Calculated properties

## Cs2AgYBr6 [Fm-3m], neutral Br vacancy, 30-atom cell
DFT (PBEsol) results
calculated largest eigenvalue gap in the neighborhood of the Fermi level: 1.153 eV
calculated E_LUMO − E_HOMO: 0.303 eV

## Ti2Pt2SiGe [P-4m2], Cu substituting for Pt, 1 in 8
DFT (PBEsol) results
remark: doubtful: the moment doesn't fit the electron count, so bands are partly filled on this k-mesh
calculated largest eigenvalue gap in the neighborhood of the Fermi level: 0.881 eV
calculated E_LUMO − E_HOMO: 0.000 eV

## GaAl5N6 [Cm], neutral Al interstitial, 24-atom cell
DFT (PBE) results
calculated largest eigenvalue gap in the neighborhood of the Fermi level: 1.740 eV
calculated E_LUMO − E_HOMO: 0.000 eV

## MgZnF₄ [P-42₁m]
PBE0@PBE results
calculated largest eigenvalue gap in the neighborhood of the Fermi level: 8.001 eV
calculated E_LUMO − E_HOMO: 8.001 eV

## ScInGa₂O₆ [P-3m1], neutral O vacancy (next to 1 Ga and 3 Sc), periodic cell with 30 atoms
DFT (PBEsol) results
calculated largest eigenvalue gap in the neighborhood of the Fermi level: 0.780 eV
calculated E_LUMO − E_HOMO: 0.780 eV

## MgCdSSe [P3m1], Cu dopant on a Mg site, 1 of 9 replaced
DFT (PBEsol) results
calculated largest eigenvalue gap in the neighborhood of the Fermi level: 1.211 eV
calculated E_LUMO − E_HOMO: 0.000 eV

## Hf2Sn6PS15 [C2/m], middle pair
HSE06 hybrid DFT results
calculated largest eigenvalue gap in the neighborhood of the Fermi level: 0.984 eV
calculated E_LUMO − E_HOMO: 0.984 eV
cell spin magnetic moment: 2 μ_B
maximum spin magnetic moment on a single atom: 0.307 μ_B

## Ba₃SiO₅ (tribarium silicate) [I4/mcm], Sb dopant on a Si site, 1 of 4 replaced
HSEsol results
remark: doubtful
calculated largest eigenvalue gap in the neighborhood of the Fermi level: 1.786 eV

## vacancy-ordered double perovskite cesium tellurium iodide, Hf dopant on a Te site, 1 of 4 replaced
DFT-LDA results
calculated largest eigenvalue gap in the neighborhood of the Fermi level: 1.166 eV
calculated E_LUMO − E_HOMO: 1.166 eV
observed: undoped Cs2TeI6 (Fm-3m): optical gap 1.52 eV (optical)

## K₄ZnP₂ [R-3m], neutral K vacancy (10-fold site), biaxial ε∥ = +1% on (0001), 28 atoms/cell
DFT (PBE) results
calculated largest eigenvalue gap in the neighborhood of the Fermi level: 0.982 eV
calculated E_LUMO − E_HOMO: 0.000 eV

## LaYNb₂O₈ [C2], neutral Nb vacancy (site 1 of 2), periodic cell with 24 atoms
PW91 results
calculated largest eigenvalue gap in the neighborhood of the Fermi level: 2.588 eV
calculated E_LUMO − E_HOMO: 0.000 eV

## CrBO3 [R-3c]
DFT (PBEsol) results
calculated largest eigenvalue gap in the neighborhood of the Fermi level: 1.383 eV
calculated E_LUMO − E_HOMO: 1.383 eV

## beta-Li3N [P63/mmc], neutral Li-on-N antisite, 24-atom cell
DFT (PBE) results
remark: doubtful
calculated largest eigenvalue gap in the neighborhood of the Fermi level: 0.788 eV
observed: undoped Li3N (P6/mmm): band gap 2.2 eV (300 K)

## HfSSe, two-dimensional crystal
DFT-LDA results
calculated largest eigenvalue gap in the neighborhood of the Fermi level: 0.598 eV
calculated E_LUMO − E_HOMO: 0.598 eV

## cristobalite-type boron arsenate [I-4], neutral O vacancy, periodic cell with 30 atoms
DFT (PBE) results
calculated largest eigenvalue gap in the neighborhood of the Fermi level: 3.141 eV
calculated E_LUMO − E_HOMO: 3.141 eV

## GeSi5N8 [Pm]
HSE06@PBE results
calculated largest eigenvalue gap in the neighborhood of the Fermi level: 5.516 eV
calculated E_LUMO − E_HOMO: 5.516 eV

## RbNaH₂ [P4/mmm]
r2SCAN meta-GGA results
calculated largest eigenvalue gap in the neighborhood of the Fermi level: 2.513 eV
calculated E_LUMO − E_HOMO: 2.513 eV

## ScInO₃ [R-3], neutral In-on-Sc antisite, periodic cell with 40 atoms
AM05 results
calculated largest eigenvalue gap in the neighborhood of the Fermi level: 2.970 eV
calculated E_LUMO − E_HOMO: 2.970 eV

## SnSiO₄ [Cmmm]
HSE06@PBE results
calculated largest eigenvalue gap in the neighborhood of the Fermi level: 4.040 eV
calculated E_LUMO − E_HOMO: 4.040 eV

## B6P5N [Cm]
B3LYP results
calculated largest eigenvalue gap in the neighborhood of the Fermi level: 2.765 eV
calculated E_LUMO − E_HOMO: 2.765 eV

## cubic silicon nitride
PBE0 results
calculated largest eigenvalue gap in the neighborhood of the Fermi level: 5.419 eV
calculated E_LUMO − E_HOMO: 5.419 eV
observed: band gap 4.8 eV (c (cubic))

## PbSiC₂ [P-4m2], neutral Pb-on-Si antisite, periodic cell with 32 atoms
PBE0 results
calculated largest eigenvalue gap in the neighborhood of the Fermi level: 2.528 eV
calculated E_LUMO − E_HOMO: 2.528 eV

## Mo₄S₅Se₃ [P3m1], neutral S vacancy (site 5 of 5), periodic cell with 36 atoms
HSEsol results
calculated largest eigenvalue gap in the neighborhood of the Fermi level: 0.414 eV
calculated E_LUMO − E_HOMO: 0.414 eV

## BiSbTe₃, neutral Bi-on-Sb antisite in a sheet, periodic cell with 20 atoms
HSE06@PBE results
calculated largest eigenvalue gap in the neighborhood of the Fermi level: 1.298 eV
calculated E_LUMO − E_HOMO: 1.298 eV

## CdZn₂S₂Se [P3m1], Li dopant on a Cd site, 1 of 4 replaced
DFT (PBEsol) results
calculated largest eigenvalue gap in the neighborhood of the Fermi level: 1.068 eV
calculated E_LUMO − E_HOMO: 0.000 eV

## skippenite (Bi₂Se₂Te)
HSE03 results
calculated largest eigenvalue gap in the neighborhood of the Fermi level: 0.878 eV
calculated E_LUMO − E_HOMO: 0.878 eV
observed: Bi2Se2Te (alloy, R-3m): band gap 0.25 eV (ARPES at 10-80 K)

## Cu₂InGaO₄ [Pmma]
r²SCAN+rVV10 results
calculated largest eigenvalue gap in the neighborhood of the Fermi level: 0.856 eV
calculated E_LUMO − E_HOMO: 0.856 eV

## ZnGa₂S₄ (zinc thiogallate), two-dimensional crystal
HSEsol results
calculated largest eigenvalue gap in the neighborhood of the Fermi level: 2.282 eV
calculated E_LUMO − E_HOMO: 2.282 eV

## CdSnF6 [R-3], neutral Sn-on-Cd antisite, 32-atom cell
HSE06@PBE results
calculated largest eigenvalue gap in the neighborhood of the Fermi level: 3.459 eV
calculated E_LUMO − E_HOMO: 3.459 eV

## MgZnO₂ [P3m1], (0001) biaxial strain, ε∥ = -4.5%
HSE06@PBE results
calculated largest eigenvalue gap in the neighborhood of the Fermi level: 3.597 eV
calculated E_LUMO − E_HOMO: 3.597 eV
observed: MgZnO2 (alloy, P63mc): band gap 4.5 eV (film)

## graphite (carbon) [P6₃/mmc], substitutional Si (site 1 of 2), 1 of 36 replaced
PBE0 results
remark: doubtful: the k-points may have missed a band edge, or a crossing of bands
calculated largest eigenvalue gap in the neighborhood of the Fermi level: 0.716 eV
calculated E_LUMO − E_HOMO: 0.716 eV
observed: undoped C (graphite, P63/mmc): band gap 0.0 eV (0 K)

## InGaSeTe, two-dimensional crystal
PBE0@PBE results
calculated largest eigenvalue gap in the neighborhood of the Fermi level: 1.973 eV
calculated E_LUMO − E_HOMO: 1.973 eV